Calculated properties

Formula, Space group, System, Theory, Remark, ΔEf [eV atom⁻¹], expt.
CdMg5O6, "P2/m, no. 10", -, DFT (PBE), -, -2.39, -
Sn2TiS6, C2/m, -, PET-OMat-S (machine-learned potential), doubtful: it includes the strain energy of another functional's geometry, -0.63, -
zinc-blende gallium bismuthide, -, -, MACE-MPA-0 (machine-learned potential), -, 0.01, -
MgCd4Se5, "I-4m2, no. 119", -, r2SCAN meta-GGA, -, -0.89, -
OsCs2Cl3Br3, "Fmm2, no. 42", -, DFT (PBEsol), -, -1.20, -
Re3B, Cmcm, -, DFT (PBE), -, -0.20, -
copper aluminum ditelluride, "R3m, no. 160", -, DFT (PBEsol), -, -0.23, -
NbRuCoNi, Pmmm, -, PET-OMat-S (machine-learned potential), -, -0.19, -
Ga4Ni3, "C2/m, no. 12", -, WC, doubtful: it includes the strain energy of another functional's geometry, -0.27, -
SiO2, P6222, -, r2SCAN meta-GGA, doubtful: it includes the strain energy of another functional's geometry, -2.92, "SiO2 (alpha, P3121): formation enthalpy = -910.94 kJ/mol (298 K)"
PbSi5C3Ge3, "P3m1, no. 156", -, DFT (PBE), doubtful: it includes the strain energy of another functional's geometry, 0.19, -
WMoSe2Te2, P3m1, -, rev-vdW-DF2, -, -0.36, -
kesterite silver zinc tin sulfide, -, -, r2SCAN meta-GGA, -, -0.52, -
InAlBN3, P3m1, -, PET-OMAD-S (machine-learned potential), -, -0.46, -
TiWCo4, R-3m, -, WC, doubtful: it includes the strain energy of another functional's geometry, -0.16, -
InHg2, "I4/mmm, no. 139", -, SCAN, doubtful: it includes the strain energy of another functional's geometry, 0.00, -
tetragonal scheelite NaO4I, -, -, DFT (PBEsol), doubtful: it includes the strain energy of another functional's geometry, -0.73, formation enthalpy = -429.28 kJ/mol (298 K)
NbLaSr2O6, "P4/mmm, no. 123", -, SevenNet-l3i5 (machine-learned potential), -, -2.68, -
indium oxychloride, -, two-dimensional crystal, DFT (PBE), doubtful: it includes the strain energy of another functional's geometry, -1.40, -
PbMoSe4, P3m1, -, PET-MAD-S 1.6 (machine-learned potential), doubtful: it includes the strain energy of another functional's geometry, -0.14, -
HgMgS2, "R3m, no. 160", -, r2SCAN meta-GGA, -, -0.91, -
silver iodide, -, two-dimensional crystal, PET-OMat-S (machine-learned potential), -, -0.36, -
Mn2RhBa3O9, "R3m, no. 160", -, DFT (PBEsol), -, -2.16, -
W2TiHfSi4, "Pm, no. 6", -, DFT (PBEsol), -, -0.46, -
MoNbN2I2, "P-6m2, no. 187", -, PBE+D3(BJ), -, 0.09, -
zircon-type lutetium phosphate, "I41/amd, no. 141", -, PBE+D3(BJ), doubtful: it includes the strain energy of another functional's geometry, -2.99, "formation enthalpy = -1956 kJ/mol, or -3.378 eV/atom (powder, 298.15 K, oxide-melt solution calorimetry)"
NiAs-type cobalt arsenide, -, -, PW91, -, -0.14, "CoAs (CoP type, Pnma): formation enthalpy = -13.6 kcal/mol (298 K)"
Fe3MnGe8, "C222, no. 21", -, r2SCAN meta-GGA, doubtful: it includes the strain energy of another functional's geometry, 0.13, -
Al2GaTiSb4, "P-4m2, no. 115", -, r2SCAN meta-GGA, -, -0.15, -
OsV2O6, "P42/mnm, no. 136", -, PBE+U, -, -2.08, -
Ni2Pt3CoSi3, "P3m1, no. 156", -, DFT (PBEsol), -, -0.38, -
Rh2ReYSi2, "Cmmm, no. 65", -, DFT (PBE), -, -0.71, -